Benchmark for Pr3Si2S8Cl (C2/c)

Volume. Calculations give 23.75 Å³/atom with r2SCAN meta-GGA and 23.31 Å³/atom with r2SCAN+rVV10. In the lab it is 23.02 Å³/atom (diffraction).

Density. Calculations give 3.84 g/cm³ with r2SCAN meta-GGA and 3.92 g/cm³ with r2SCAN+rVV10. In the lab it is 3.972 g/cm³ (monoclinic, calculated from X-ray cell).